Task: estimate the DFT-PBE result for Cs2TeO3 [P321].
Answer: density 4.34 g/cm^3, E<sub>hull</sub> (compound itself excluded from the hull) -125 meV/atom and cohesive energy E<sub>c</sub> 3.68 eV/atom

Q: What does DFT (r2SCAN) give for cubic KCl<sub>3</sub> [Pm-3n]?
A: The density is 2.62 g/cm^3, the cohesive energy E<sub>c</sub> is 2.10 eV/atom and the DOS at E<sub>F</sub> is 0.39 per eV per atom.

Q: What does DFT (r2SCAN) give for orthorhombic NpCrS<sub>3</sub> [Pnma]?
A: The enthalpy of formation is -1.63 eV/atom.

Q: What does r2SCAN+rVV10 give for trigonal AlAsO<sub>3</sub> [P-31m]?
A: The magnetic moment is 0.00 μB per atom.

Task: estimate the a learned potential, on a structure that the potential relaxed and DFT didn't result for orthorhombic Mn<sub>2</sub>CaB<sub>4</sub>C<sub>2</sub> [Imm2].
Answer: MLIP-relaxed volume (no DFT relaxation) 8.52 A^3/atom, MLIP formation energy (MLIP-relaxed structure, no DFT relaxation) -0.176 eV/atom and energy relative to competing phases from a machine-learning potential, on a geometry optimized with the potential but not with DFT 246 meV/atom

In experiments on InBr (Cmcm), the band gap is 2.13 eV (an indirect exciton gap, at 2 K, by wavelength-modulated absorption, on a single crystal).
Task: estimate the DFT (r2SCAN) result for InBr [Fm-3m].
Answer: theoretical band gap E<sub>g</sub> 1.44 eV

Task: estimate the DFT (r2SCAN) result for tetragonal BeRu<sub>4</sub>Ta<sub>2</sub>As [P4/mmm].
Answer: G-modulus 46 GPa and E-modulus 130 GPa

Task: estimate the HSEsol result for tetragonal Sn<sub>2</sub>RbCl<sub>5</sub> [I4/mcm].
Answer: theoretical E<sub>g</sub> (direct) 3.78 eV, theoretical E<sub>g</sub> (with SOC) 3.66 eV, density 3.66 g/cm^3 and E<sub>hull</sub> (compound itself excluded from the hull) -15 meV/atom

Experimentally, MnBr2 (P-3m1) has a density of 4.385 g/cm³ (298 K, specific gravity 25/4 C) and a cohesive energy of 3.09 eV per atom (heats of formation).
Q: What does r2SCAN+rVV10 give for trigonal MnBr<sub>2</sub> [P-3m1]?
A: The density is 4.49 g/cm^3 and the cohesive energy E<sub>c</sub> is 3.36 eV/atom.

Q: What does DFT-PBE give for Ba2NiSi3 [P-62m] (no spin)?
A: The density is 4.20 g/cm^3, the cohesive energy E<sub>c</sub> is 4.06 eV/atom and the DOS at E<sub>F</sub> is 0.44 per eV per atom.

Q: What does DFT (r2SCAN) give for cubic perovskite TlGeBr<sub>3</sub>?
A: The r2SCAN-calculated ε<sub>inf</sub> is 9.54.

Q: What does DFT (r2SCAN) give for hexagonal NiBe<sub>5</sub>N<sub>3</sub> [P-6m2]?
A: The magnetic moment is 0.02 μB per atom.

Q: What does DFT-PBE give for cubic MoLaBa<sub>2</sub>O<sub>6</sub> [Fm-3m]?
A: The maximum magnetic moment on an individual atom is 0.29 μB, the volume magnetization μ<sub>0M</sub> is 0.00 T, the absolute value of the spin polarization at E<sub>F</sub> is 0.0 % and the FM stabilisation energy against the most favourable competing order is -3 meV per magnetic atom.

Q: What does DFT (r2SCAN) give for orthorhombic GaPd<sub>2</sub>Y [Pnma]?
A: The enthalpy of formation is -0.92 eV/atom.

Q: What does r2SCAN+rVV10 give for trigonal SrOHF [P3m1]?
A: The magnetic moment is 0.00 μB per atom.

Task: estimate the DFT-PBE result for rhombohedral Hf<sub>2</sub>MgN<sub>2</sub>Se<sub>2</sub> [R-3m].
Answer: cell volume per atom 16.5 A^3/atom

Task: estimate the DFT (r2SCAN) result for monoclinic Mn<sub>2</sub>CuO<sub>4</sub>H [C2/m].
Answer: enthalpy of formation -1.59 eV/atom

Q: What does DFT (r2SCAN) give for tetragonal ZnZr<sub>2</sub>Sb<sub>3</sub> [P-4m2]?
A: The cell volume per atom is 22.6 A^3/atom.

Q: What does r2SCAN, on the structure from HSEsol give for tetragonal ZrAg<sub>4</sub>S<sub>4</sub> [I-42m]?
A: The optical relative permittivity at the r²SCAN level is 6.38.

Task: estimate the r2SCAN+rVV10 result for tetragonal SrRa<sub>7</sub>O<sub>8</sub> [P4/mmm].
Answer: compression modulus 73 GPa

Q: What does r2SCAN+U give for rhombohedral Co<sub>3</sub>NiZnO<sub>8</sub> [R3m]?
A: The maximum magnetic moment on an individual atom is 1.03 μB, the volume magnetization μ<sub>0M</sub> is 0.09 T and the FM stabilisation energy against the most favourable competing order is 284 meV per magnetic atom.

Task: estimate the PBE0 result for orthorhombic ScClO<sub>8</sub>S [Fmm2].
Answer: magnetic moment 0.00 μB per atom

Task: estimate the DFT-PBE result for cubic Ti<sub>4</sub>NH<sub>3</sub> [Pm-3m].
Answer: cell volume per atom 9.3 A^3/atom

Task: estimate the DFT (r2SCAN) result for tetragonal W<sub>2</sub>SrP<sub>2</sub> [I4/mmm].
Answer: magnetic moment 0.00 μB per atom